Within DFT (PBE), LiNbO$_{3}$ in P4/mbm, tetragonal is found to have a volume of 11.5 Å³ per atom. Experiment gives LiNbO3 (R3c) a volume of 10.62 Å³/atom (diffraction).

LaAuAl$_{3}$ in I4mm, tetragonal was studied in r2SCAN meta-GGA, where its volume equals 20.8 Å³ per atom.

AuInSbCl in Pmn2$_{1}$, orthorhombic was studied in PBE+D3(BJ), where its volume equals 24.0 Å³ per atom.

rhombohedral Sb in R-3m was studied in PBE+rVV10L, where its volume equals 31.0 Å³ per atom. Experimentally, it has a volume of 29.99 Å³/atom (78 K, diffraction).

double perovskite Ba$_{2}$CaOsO$_{6}$ (+1.5% equibiaxial strain in (111)) was studied in PET-OMat-S (machine-learned potential), where its volume equals 15.4 Å³ per atom. Experimentally, unstrained Ba2CaOsO6 (Fm-3m) has a volume of 14.60 Å³/atom (diffraction).

Ti$_{2}$VCu$_{3}$ in P3m1, trigonal (at 4 GPa) was studied in r2SCAN meta-GGA, where its volume equals 13.2 Å³ per atom.

Gd$_{2}$O$_{3}$ in P$\bar{4}$m2, tetragonal was studied in SevenNet-l3i5 (machine-learned potential), where its volume equals 16.6 Å³ per atom. As measured, Gd2O3 (Ia-3) has a volume of 15.70 Å³/atom (diffraction).

Cd$_{3}$GaN in Pm$\bar{3}$m, cubic was studied in PET-OMAD-S (machine-learned potential), where its volume equals 18.7 Å³ per atom.

Within PET-OMat-S (machine-learned potential), ordered Sn$_{0.25}$Si$_{0.25}$Ge$_{0.5}$ in P$\bar{4}$m2, tetragonal is found to have a volume of 25.7 Å³ per atom.

Within DFT (PBE), Al$_{4}$C$_{2}$Ge in R3m, rhombohedral is found to have a volume of 14.7 Å³ per atom.

Within DFT-LDA, CdMnS$_{2}$ in Cm, monoclinic (+2.4% axial strain in the [100] direction) is found to have a volume of 21.8 Å³ per atom.

Within rVV10, InAlSeTe$_{2}$ in R3m, rhombohedral is found to have a volume of 28.6 Å³ per atom.